According to r2SCAN+D3(BJ), WTiSSe$_{3}$ (space group C2/m, no. 12) has a cell volume per atom of 21 Å^3/atom.

At the DFT (r2SCAN) level, AgAuSnO$_{2}$ (space group C2/c, no. 15) shows a cell volume per atom of 17 Å^3/atom.

At the vdW-DF-C09 level, Ni$_{2}$S$_{2}$ClI (space group Pmm2, no. 25) shows a cell volume per atom of 20 Å^3/atom.

According to DFT-PBEsol, Zr$_{4}$Ni$_{5}$Ag$_{3}$Sn$_{4}$ (space group P$\bar{4}$3m, no. 215) has a cell volume per atom of 17 Å^3/atom.

According to DFT (r2SCAN), V$_{10}$Ru (space group C2/m, no. 12) has a cell volume per atom of 13 Å^3/atom.

At the DFT-PBEsol level, AgSi$_{2}$Sb$_{2}$As (space group Cc, no. 9) shows a cell volume per atom of 26 Å^3/atom.

At the PET-OMat-S (machine-learned potential) level, TiPd5Si (space group P4/mmm) shows a cell volume per atom of 15 Å^3/atom.

At the r2SCAN+rVV10 level, RhTeBr (space group P3m1, no. 156) shows a cell volume per atom of 25 Å^3/atom.

According to DFT-PBEsol, Fe$_{7}$Pt (space group I4/mmm, no. 139) has a cell volume per atom of 12 Å^3/atom.

According to PET-MAD-S 1.6 (machine-learned potential), orthorhombic Sb$_{2}$O$_{3}$ (space group Pccn, no. 56) has a cell volume per atom of 17 Å^3/atom. When Sb2O3 (Pccn) is measured, the volume is 16.50 Å³/atom (diffraction).

At the hybrid DFT (HSE06) level, chalcopyrite CuGaS$_{2}$ shows a cell volume per atom of 19 Å^3/atom. In experiments on it, the volume is 18.72 Å³/atom (diffraction).

According to DFT (r2SCAN), BaSrCu3O5 (space group C2/m) (C2/m order with 100% unlike pairs) has a cell volume per atom of 14 Å^3/atom.

According to hybrid DFT (HSE06), MgIrRuMnC (space group Pmmm, no. 47) (remark: not the ground state) has a cell volume per atom of 13 Å^3/atom.

According to DFT (r2SCAN), SrW2O6 (space group P-31m) has a cell volume per atom of 14 Å^3/atom.

According to DFT (r2SCAN), PbSrTi2O6 (space group P4/mmm) (at 6 GPa) has a cell volume per atom of 12 Å^3/atom.

According to r2SCAN+D3(BJ), C$_{16}$H$_{12}$N$_{2}$O$_{8}$PtS$_{4}$ (space group P$\bar{1}$, no. 2) (2 GPa) has a cell volume per atom of 10 Å^3/atom. In experiments on C16H12N2O8PtS4 (P-1) at ambient pressure, the volume is 11.49 Å³/atom (173 K, diffraction).

At the DFT (r2SCAN) level, NiZn$_{2}$Cu$_{4}$ (space group R3m, no. 160) shows a cell volume per atom of 12 Å^3/atom.

According to DFT (LDA), ZrMn6GaPb5 (space group P-6m2) (remark: not the ground state) has a cell volume per atom of 17 Å^3/atom.

According to HSE06+D3, KTaI$_{6}$ (space group C2/m, no. 12) has a cell volume per atom of 44 Å^3/atom.

According to r2SCAN+D3(BJ), C$_{5}$H$_{5}$Cl$_{3}$Ti (space group P2$_{1}$/m, no. 11) (1.5 GPa) has a cell volume per atom of 13 Å^3/atom. Experiment gives C5H5Cl3Ti (P21/m) at ambient pressure a volume of 14.71 Å³/atom (296 K, diffraction).

At the DFT (LDA) level, HgZnSSe (space group R3m) (-3% biaxial strain in the (0001) plane) shows a cell volume per atom of 22 Å^3/atom.

According to OFR2, Pd$_{3}$Ga (space group P6$_{3}$/mmc, no. 194) has a cell volume per atom of 14 Å^3/atom.

According to SevenNet-0 (machine-learned potential), CoFeGe4Y2 (space group C2, monoclinic) (Amm2 ordering) has a cell volume per atom of 18 Å^3/atom.

According to DFT-PBEsol, Cd$_{3}$SeTe$_{2}$ (space group P$\bar{3}$m1, no. 164) has a cell volume per atom of 25 Å^3/atom.

According to DFT-PBEsol, CoGe2 (space group P42/mnm) (+2% biaxial strain in the (001) plane) has a cell volume per atom of 17 Å^3/atom.

At the DFT (r2SCAN) level, MgHg2Zn3Te6 (space group Pmm2) (at 4 GPa) shows a cell volume per atom of 29 Å^3/atom.

According to DFT (r2SCAN), Zr$_{5}$Sb$_{4}$ (space group P6$_{3}$/mcm, no. 193) (-3% (11$\bar{2}$0) biaxial strain) has a cell volume per atom of 22 Å^3/atom.

At the Stillinger-Weber (force field) level, HgCd4S2Te3 (space group R3m) shows a cell volume per atom of 30 Å^3/atom.

At the DFT (r2SCAN) level, Cd2MgSSe2 (space group P-3m1) shows a cell volume per atom of 21 Å^3/atom.

At the revTPSS level, cubic Ba$_{2}$BiTaO$_{6}$ (10 GPa) shows a cell volume per atom of 15 Å^3/atom.

At the DFT (r2SCAN) level, SrCa$_{3}$Po$_{4}$ (space group Pm$\bar{3}$m, no. 221) (+0.5% (110) biaxial strain) shows a cell volume per atom of 37 Å^3/atom.

According to vdW-DF2, AgCu$_{5}$P (space group P4/mmm, no. 123) (+2.4% (100) biaxial strain) has a cell volume per atom of 15 Å^3/atom.